{"formula": "Nb3V2Tl", "sg": "Cmmm", "xc": "PET-OMat-S (machine-learned potential)", "volume per atom [A^3/atom]": 17.5}
{"formula": "HgZnSeTe", "sg": "Pmn21", "xc": "MACE-MPA-0 (machine-learned potential)", "volume per atom [A^3/atom]": 29.8}
{"formula": "Co1 Ni2 Pt3", "sg": "Cmmm, #65", "xc": "EAM (force field)", "volume per atom [A^3/atom]": 12.7}
{"formula": "ordered K₀.₅Na₀.₅TaO₃", "sg": "P4/mmm, #123", "xc": "PBEsol", "volume per atom [A^3/atom]": 12.4}
{"formula": "Ba1 In2 Pt1", "sg": "Cmcm, #63", "xc": "r2SCAN", "volume per atom [A^3/atom]": 27.1}
{"formula": "SnReS4", "sg": "Cm", "xc": "r2SCAN+D3(BJ)", "remark": "doubtful: the cells may differ in a second way, such as a distortion that only some of them made, so their differences needn't come from the stated change", "volume per atom [A^3/atom]": 20.3}
{"formula": "ordered Cd₀.₆Hg₀.₄Se₀.₆S₀.₄", "sg": "Cm, #8", "xc": "PET-MAD-S 1.6 (machine-learned potential)", "volume per atom [A^3/atom]": 27.7}
{"formula": "Fe2 Ni5", "sg": "C2/m, #12", "xc": "EAM (force field)", "volume per atom [A^3/atom]": 10.5}
{"formula": "YI3", "sg": "R-3", "expt.": "volume = 42.23 Å³/atom (293 K, diffraction)", "xc": "SCAN+rVV10", "volume per atom [A^3/atom]": 42.5}
{"formula": "Sn4 Sr1", "sg": "Cmcm, #63", "expt.": "volume = 28.32 Å³/atom (293 K, diffraction)", "xc": "PET-MAD-S 1.6 (machine-learned potential)", "volume per atom [A^3/atom]": 29.0}
{"formula": "Ag1 Ir1 Mo1 W1", "sg": "Pmma, #51", "xc": "PET-OMat-S (machine-learned potential)", "volume per atom [A^3/atom]": 15.6}
{"formula": "Al1 Ni4 Zn1", "sg": "C2/m, #12", "xc": "PBEsol", "volume per atom [A^3/atom]": 11.2}
{"formula": "Sc4P3Se", "sg": "Pm-3m", "xc": "MACE-MPA-0 (machine-learned potential)", "volume per atom [A^3/atom]": 19.0}
{"formula": "Au1 Bi1 Cs2", "sg": "Cmcm, #63", "xc": "PET-OMAD-S (machine-learned potential)", "volume per atom [A^3/atom]": 41.8}
{"formula": "TaNbN2", "sg": "P-62m", "xc": "PET-OMat-S (machine-learned potential)", "volume per atom [A^3/atom]": 11.0}
{"formula": "Al2 As1 Ga4 Sb5", "sg": "C2, #5", "xc": "MACE-MPA-0 (machine-learned potential)", "volume per atom [A^3/atom]": 28.7}
{"formula": "Ca1 Mg5 P4", "sg": "P3̄m1, #164", "xc": "r2SCAN", "volume per atom [A^3/atom]": 20.5}
{"formula": "Al1 Cr2 Mn3", "sg": "P4/mmm, #123", "xc": "PBEsol", "volume per atom [A^3/atom]": 11.1}
{"formula": "LuScCu2O2SeS", "sg": "Imm2", "xc": "r2SCAN", "volume per atom [A^3/atom]": 14.8}
{"formula": "Nb1 Pd4", "sg": "I4/m, #87", "xc": "r2SCAN", "volume per atom [A^3/atom]": 15.2}
{"formula": "Mo2 Ni1 Ru3", "sg": "P3m1, #156", "xc": "PBEsol", "volume per atom [A^3/atom]": 13.6}
{"formula": "Co1 Fe6 Ni1 Pd8", "sg": "Cmmm, #65", "xc": "EAM (force field)", "volume per atom [A^3/atom]": 13.3}
{"formula": "As1 Cd1 Sb1 Sn1", "sg": "Cc, #9", "xc": "SG4", "volume per atom [A^3/atom]": 30.9}
{"formula": "Ga2 N4 Sn1 Zn1", "sg": "Pmm2, #25", "xc": "r2SCAN", "volume per atom [A^3/atom]": 12.5}